Simulation summary

Crystal, Symmetry, measured, Functional, Remark, Result
Cs3TlCl6, #225, -, WC, -, calculated energy band gap 2.61 eV
CrSb2, #58, "ordered moment 1.9 μB (orthorhombic marcasite, for Cr, neutron diffraction)", DFT (PBEsol), not the ground state, electronic density of states near the Fermi level (within about 0.2 eV) 0.554 states/eV per atom; spin polarization around the Fermi energy -92.56 %; maximum spin magnetic moment on a single atom 2.012 μB
PdFe3, #225, -, r2SCAN meta-GGA, -, calculated energy band gap 0.00 eV
YTiO3, #194, "YTiO3 (orthorhombic GdFeO3-type perovskite, Pnma): saturation moment per atom 0.16 μB (single crystal, magnetometry)", DFT (PBEsol), -, total magnetic moment per atom 0.04 μB per atom